W4Ta3Mo9 (Pm-3m); r2SCAN meta-GGA; lattice constant a: 6.363 Å; density: 13.80 g/cm³; mean distance to the nearest neighbour: 2.748 Å; shortest distance from Mo to its first shell of neighbours: 2.740 Å; longest distance from Mo to its first shell of neighbours: 2.771 Å
PdCu4 (P42/m), under biaxial strain of +1.2% in the (001) plane; r2SCAN meta-GGA; density of states within about 0.4 eV of the Fermi level: 0.296 states/eV per atom; energy relative to the unstrained cell: 1.021 meV/atom; mean in-plane stress, positive in tension: 1.331 GPa
CSe2 (P42/mnm), at 2 GPa; r²SCAN0; calculated smallest direct gap: 3.471 eV
BiInTe3 (R3m); r²SCAN+D3(BJ); energy of formation: -0.32 eV/atom
In2Al2PAs3 (Cmmm); rMS-RPBEl; reflectance at 589 nm: 50.38 %; refractive index at 589 nm: 5.062; refractive index at 193 nm: 1.095; extinction coefficient at 193 nm: 2.473
Ca5In4Sn (P4/mmm); AM05 (remark: doubtful: it includes the strain energy of another functional's geometry); energy of formation: -0.50 eV/atom
CaSbSe3 (R-3); N12; mean electron mass: 0.68 m_e
carbon dioxide (P42/mnm), external pressure of 4 GPa; PBEsol+D3(BJ)-ATM; volume: 11.3 Å³/atom; vs experiment: CO2 (Pa-3) at ambient pressure: volume = 14.82 Å³/atom (150 K, diffraction)
Ba2YInAg2S2Se4 (C2/m), ε = +1.5% along [100], all other strain components zero; r²SCAN0; calculated band gap: 2.30 eV
rubidium lithium molybdate (P31c), under biaxial strain of +0.5% in the (0001) plane; HSE06 hybrid DFT (remark: doubtful); mean electron mass: 4.00 m_e
CrW2CN2 (I4/mmm); PET-OMat-S (machine-learned potential); volume: 9.9 Å³/atom
Cd2SnSiP4 (I-4); PET-OMAD-S (machine-learned potential) (remark: without LO-TO splitting); top optical phonon: 449 cm-1